Calculated properties

formula  symmetry  system  method  computed lowest direct band-gap energy E$_{dir}$ [eV]  observed
monoclinic NbLuP$_2$I$_2$  Pm  +4.5% biaxial strain in the (100) plane  DFT-LDA  1.043  -
tetragonal Ta$_2$LaAgO$_7$  P4/mmm  -  HSE06@PBE  3.478  -
GaAl2N3  P3m1  on the lattice of ScAl2N3  PBEsol0  4.288  GaAl2N3 (alloy, P63mc): band gap = 4.87 eV (film, optical transmittance and reflectance)
ScAlN2  P3m1  -  PW91  3.088  -
A-La$_2$O$_3$  -  +2% uniaxial strain along [1-100]  PBE0  6.238  La2O3 (C-form, Ia-3): optical gap = 5.6 eV (film, onset of strong absorption, UV absorption edge)
orthorhombic Ti$_3$SnN$_4$Cl$_4$  Cmm2  -  DFT-LDA  1.139  -
cubic BaTiO3  Pm-3m  -  DFT-LDA  1.865  band gap = 3.41 eV (thermal gap from high-temperature equilibrium conductivity (above 600 C), conductivity minimum vs PO2)
tetragonal TiHfPb$_2$O$_6$  P4mm  -  r2SCANh  4.004  -
cubic In$_3$AlP$_4$  P$\bar{4}$3m  +1% uniaxial strain along [110]  optB88-vdW  1.126  In3AlP4 (alloy, P63mc): band gap = 2.05 eV (nanostructure, 300 K, cathodoluminescence)
orthorhombic TiHfSn$_2$O$_6$  Amm2  +2.4% uniaxial strain along [001], other dimensions held  revPBE  2.035  -
rhombohedral CaSrO$_2$  R$\bar{3}$m  -1.2% uniaxial strain along [0001]  DFT-LDA  3.424  -
trigonal Mg$_3$CdO$_4$  P3m1  -  HSE06@PBE  2.565  -
wurtzite H$_4$NF  -  +1% biaxial strain in the (0001) plane  GW (G₀W₀@PBE)  10.04  -
hexagonal Li$_3$As  P6$_3$/mmc  on the lattice of Li3Sb  HSE06@PBE  1.634  -
orthorhombic Zn$_2$CdMgO$_4$  Amm2  +2.25% shear strain between [001] and [010]  PBE0@PBE  3.045  -
orthorhombic GeZr$_2$TiO$_8$  C222  -  DFT (PBEsol)  3.025  -
trigonal Al$_2$PAs  P3m1  -  PBEsol0  3.564  -
SrAl2HfO6  P4/mmm  at 6 GPa  PBE0@PBE  5.356  -
tetragonal MoBaS$_4$  I4$_1$/a  -3% uniaxial strain along [001]  HSE06@PBE  2.130  -
tetragonal TiZrLaKO$_6$  I$\bar{4}$  -  HSE03  3.859  -
hexagonal La$_2$O$_2$S  -  -1.2% biaxial strain in the (11-20) plane  HSE06@PBE  4.891  -
orthorhombic AlGa$_3$P$_4$  Amm2  at 1.5 GPa  DFT (PBE)  1.636  -
AlCuTe$_2$  -  two-dimensional structure  PW91  0.942  -
rhombohedral Zn$_3$CdSSe$_3$  R3m  +2% uniaxial strain along [1-100]  PBE0@PBE  2.734  -